## ScHfMo2Ga2 [Amm2], +3% uniaxial strain along [010]
DFT-PBEsol results
first-shell Mo bond distance (max.): 3.082 angstrom
mean lateral strain ε_lat: -0.849 %

## TaNbP2 [Pmm2], Pmm2 order with 12% unlike pairs
RPBE results
remark: doubtful: it includes the strain energy of another functional's geometry
total energy with respect to the Pmm2 configuration with 25% unlike-atom pairs: 0.416 meV per atom

## Mn3SnC [Pm-3m, #221], +2% biaxial strain in the (001) plane, other dimensions held
DFT-PBEsol results
magnetization M: 0.73 μB/atom
experiment: unstrained Mn3SnC (cubic antiperovskite, Pm-3m): saturation moment per atom 0.234 μB (powder, 5 K, SQUID magnetization)

## BaCa3O4 [C2/m], -2.25% biaxial strain in the (010) plane
rigid-ion Morse (force field) results
elastic strain energy: 8.324 meV per atom
mean in-plane stress σ_∥ (positive = tensile): -4.042 GPa

## Ge3SnZr2O9 [Cmmm, #65], at 12 GPa
PET-OMat-S (machine-learned potential) results
atomic volume: 12.9 Å³ per atom

## Cu3Co2Ni [P-3m1, #164]
EAM (force field) results
lowest zone-center optical phonon frequency (negative if imaginary): 96.47 1/cm

## RbV2O5 [Pmmn, #59]
DFT-PBE results
remark: doubtful
electron band mass: 4.73 m_e

## magnesium scandium sulfide thiospinel, started as Fd-3m
DFT-r2SCAN results
atomic volume: 21.7 Å³ per atom
experiment: volume 21.43 Å³/atom (diffraction)

## TaRuSi [Ima2, #46], -1% biaxial strain in the (001) plane
DFT-r2SCAN results
density of electronic states g(E) within roughly 0.4 eV on either side of the Fermi level: 0.644 states/eV per atom
elastic strain energy: 3.762 meV per atom
mean in-plane stress σ_∥ (positive = tensile): -4.077 GPa

## Nb3VSe8 [P3m1, #156]
DFT (LDA) results
remark: doubtful: it includes the strain energy of another functional's geometry
ΔE_f: -0.85 eV per atom

## In3Ga2AlP6 [Cm, #8], on the lattice of In3Ga2AlAs6
HSEsol results
calculated bandgap: 0.87 eV

## Mg2ZnO3 [P-3m1, #164], +2% uniaxial strain along [0001]
DFT-PBE results
atomic volume: 9.9 Å³ per atom